Simulation summary

## sphalerite-type CdSe
DFT-LDA results
Voigt–Reuss–Hill shear modulus: 15.70 GPa
Young's modulus (Voigt–Reuss–Hill average): 43.19 GPa
ν_VRH: 0.375
aggregate compressional wave velocity V_P: 3.707 km/s
aggregate shear-wave velocity V_S: 1.656 km/s
experiment: CdSe (F-43m): Young's modulus = 53 GPa (film, on GaSb (211)B substrate, nanoindentation); CdSe (P63mc): shear modulus = 15.3 GPa, Poisson's ratio = 0.38 (polycrystal, 295 K, from pulse-echo speeds of sound), longitudinal speed of sound = 3.86 km/s (single crystal, 300 K, piezoelectrically active mode), transverse speed of sound = 1.54 km/s (single crystal, 300 K, piezoelectrically active shear mode)